{"formula": "Hf₃MoC₃N", "sg": "Amm2, #38", "xc": "MN12-SX", "calculated energy gap [eV]": 0.0}
{"formula": "Mg-Ta-Pt-Au compound MgTaPtAu", "sg": "P4mm, #99", "xc": "DFT (LDA)", "density of electronic states g(E) within roughly 0.4 eV on either side of the Fermi level [states/eV per atom]": 0.580}
{"formula": "Cr-Ni compound Cr₃Ni", "sg": "Cmmm, #65", "xc": "SevenNet-0 (machine-learned potential)", "remark": "doubtful: it relaxed to a cell whose proportions differ from the given one's by over 8%", "Hill shear modulus [GPa]": 49.84, "aggregate Young's modulus Y (VRH) [GPa]": 138.9, "Poisson's ratio (Hill)": 0.394, "isotropic aggregate V_P [km/s]": 6.038, "speed of sound (shear waves, polycrystal) [km/s]": 2.527, "θ_D from elastic constants [K]": 377.9}
{"formula": "Sn₃Ge₃SeS₃Te₂", "sg": "P1, #1", "case": "P1 order with 50% unlike pairs", "xc": "PET-OMAD-S (machine-learned potential)", "remark": "doubtful: the cells may differ in a second way, such as a distortion that only some of them made, so their differences needn't come from the stated change", "ΔE vs. Cm order [meV/atom]": 2.783}
{"formula": "Cr-Rh-Pt-Pd compound CrRhPtPd", "sg": "P4mm, #99", "case": "-1.5% biaxial strain in the (100) plane", "xc": "DFT-PBEsol", "density of electronic states g(E) within roughly 0.4 eV on either side of the Fermi level [states/eV per atom]": 0.971, "maximum atom-resolved spin moment [Bohr magnetons]": 1.285, "strain energy [meV/atom]": 9.763, "average in-plane stress (σ_xx + σ_yy)/2 (tensile > 0) [GPa]": -8.111}
{"formula": "lead zinc oxide PbZn₇O₈", "sg": "P3m1, #156", "case": "+4.5% biaxial strain in the (0001) plane", "xc": "DFT-r2SCAN", "hole effective mass (harmonic mean over directions) [mₑ]": 1.367, "average in-plane stress (σ_xx + σ_yy)/2 (tensile > 0) [GPa]": 7.909}
{"formula": "indium telluride In₇Te₁₀", "sg": "R32, #155", "case": "at 4.5 GPa", "xc": "GW (G0W0@r2SCAN)", "calculated lowest direct band-gap energy E_dir [eV]": 1.763}
{"formula": "Hf-Pd-Cu compound HfPdCu", "sg": "I4mm, #107", "case": "-0.5% biaxial strain in the (110) plane", "xc": "HISS", "calculated energy gap [eV]": 0.0}
{"formula": "BaTiAs2O8", "sg": "P-3", "xc": "DFT-PBEsol", "remark": "doubtful", "effective mass of electrons [mₑ]": 2.10}
{"formula": "Rb₂NbBr₂I₄", "sg": "I4/mmm, #139", "xc": "PBEsol+DMFT", "largest screened d-shell local moment in the paramagnetic phase [Bohr magnetons]": 0.983, "largest instantaneous d-shell magnetic moment [Bohr magnetons]": 1.726}
{"formula": "FeZn2", "sg": "Pnma", "xc": "DFT (LDA)", "density of electronic states g(E) within roughly 0.4 eV on either side of the Fermi level [states/eV per atom]": 0.573, "degree of spin polarisation around E_F [%]": -38.83, "maximum atom-resolved spin moment [Bohr magnetons]": 2.185}
{"formula": "chalcopyrite ZnSnP₂", "sg": "I4̄2d, #122", "xc": "PBE0", "calculated lowest direct band-gap energy E_dir [eV]": 2.324, "measured": "band gap 1.6 eV (chalcopyrite)"}
{"formula": "Cd₅SnS₅Te", "sg": "P3m1, #156", "case": "on the lattice of Pb5SnS5Te", "xc": "HSE12s", "calculated lowest direct band-gap energy E_dir [eV]": 1.535}
{"formula": "Sr-Ag-Sn compound SrAg₂Sn₂", "sg": "Pmmn, #59", "xc": "r2SCAN+SOC", "calculated energy gap [eV]": 0.0}
{"formula": "Mn-Co-Ni-Al compound Mn₄CoNi₇Al₄", "sg": "P4̄3m, #215", "xc": "DFT-PBEsol", "total magnetic moment per atom [Bohr magnetons per atom]": 1.0}
{"formula": "LiS", "sg": "P63/mmc", "case": "+4.5% biaxial strain in the (0001) plane", "xc": "DFT-PBEsol", "strain energy [meV/atom]": 18.27, "average in-plane stress (σ_xx + σ_yy)/2 (tensile > 0) [GPa]": 3.914}
{"formula": "Hf₂TiSiO₈", "sg": "Cmm2, #35", "case": "-3% biaxial strain in the (001) plane, other dimensions held", "xc": "DFT-HSE06", "calculated energy gap [eV]": 3.9}
{"formula": "C₉H₆FeO₈", "sg": "P1̄, #2", "case": "at 1 GPa", "xc": "HSE06+D3(BJ)", "V/N [Å³ per atom]": 11, "measured": "C9H6FeO8 (P-1) at ambient pressure: volume 11.81 Å³/atom (100 K, diffraction)"}
{"formula": "AgLi2AcBi2", "sg": "P-3m1", "xc": "DFT-PBEsol", "V/N [Å³ per atom]": 25}
{"formula": "Co-Pt compound Co₃Pt₅", "sg": "P4/mmm, #123", "xc": "DFT-HSE06", "remark": "doubtful: it includes the strain energy of another functional's geometry", "E_form [eV per atom]": -0.4}
{"formula": "B6NSb5", "sg": "Pmm2", "xc": "DFT-HSE06", "remark": "doubtful: the k-points may have missed a band edge, or a crossing of bands", "calculated lowest direct band-gap energy E_dir [eV]": 0.153}
{"formula": "Mo-Co compound Mo₂Co", "sg": "I4/mcm, #140", "xc": "HSE12+SOC", "calculated energy gap [eV]": 0.0}
{"formula": "cobalt gallium boride Co₂₁Ga₂B₆", "sg": "Fm3̄m, #225", "case": "at 2 GPa", "xc": "DFT-r2SCAN", "length of lattice vector a [Å]": 10.37, "density [g/cc]": 8.598, "mean NN distance [Å]": 2.098, "minimum distance from B to its nearest neighbors [Å]": 2.041, "distance from B to its farthest first-shell neighbor [Å]": 2.087, "relative change in volume ΔV/V_0 [%]": -0.837}
{"formula": "NiAs-type NbS", "case": "-0.75% uniaxial strain along [11-20]", "xc": "DFT-HSE06", "density of electronic states g(E) within roughly 0.2 eV on either side of the Fermi level [states/eV per atom]": 0.537, "Fermi-surface average of v_F [10⁵ m/s]": 6.642, "strain energy [meV/atom]": 0.445, "axial stress under uniaxial loading (tensile positive) [GPa]": -1.373}